Calculated properties

WO3 [P4/nmm] (+0.8% biaxial strain in the (001) plane) was studied in LDA, where its cell volume per atom equals 13.8 Å³/atom. As measured, unstrained WO3 (P4/nmm) has a volume of 13.83 Å³/atom (diffraction).

Within LDA, WSnO5 [I4mm] (remark: doubtful) is found to have a hole conductivity effective mass (directional harmonic mean) of 1.540 m0.